Computed values

PBEsol predicts that trigonal Zn2Cd3MgTe6 (space group P3m1) has an incompressibility of 42 GPa.
SevenNet-l3i5 (machine-learned potential) predicts that rhombohedral Ge3Si3C4 (space group R3m) has an incompressibility of 119 GPa.
PET-OMat-S (machine-learned potential) predicts that orthorhombic Y3SiN (space group Cmcm) has an incompressibility of 81 GPa.
PET-OMat-S (machine-learned potential) predicts that monoclinic MgSr3Ba4Ge4 (space group Pm) has an incompressibility of 25 GPa.
PBEsol gives trigonal K2CsI3 (space group P-3m1) an incompressibility of 11 GPa.
r2SCAN predicts that NbC (space group P-6m2) has an incompressibility of 279 GPa. Experiment gives NbC (Fm-3m) a bulk modulus of 300 GPa (room-temperature experiment of Brown et al. 1966).
PET-OMAD-S+D3(BJ) (machine-learned potential) predicts that triclinic Al2Ga2PSb3 (space group P1) (ordered P1 structure with 42% unlike-atom pairs) has an incompressibility of 60 GPa.
SevenNet-0 (machine-learned potential) gives monoclinic IrBa2O4 (space group P2/m) an incompressibility of 68 GPa.
PBEsol predicts that monoclinic GaLiY (space group C2/m) has an incompressibility of 53 GPa.
r2SCAN predicts that orthorhombic Au5Ta (space group Cmmm) has an incompressibility of 167 GPa.
r2SCAN gives orthorhombic Al4PAs3 (space group Amm2) (same cell size and shape as Ga4PAs3) an incompressibility of 82 GPa.
HSE06 gives trigonal InNi2AuSb (space group P3m1) an incompressibility of 126 GPa.
PET-OMat-S (machine-learned potential) predicts that Hf4NbWN6 (space group Amm2) has an incompressibility of 283 GPa.
PBEsol gives Hf2ZrGeO8 (space group Cmmm) an incompressibility of 222 GPa.
MACE-MPA-0 (machine-learned potential) gives trigonal Nb3ZrC2P2 (space group P3m1) an incompressibility of 226 GPa.
r2SCAN predicts that tetragonal InAg2Rh3 (space group P4/mmm) has an incompressibility of 160 GPa.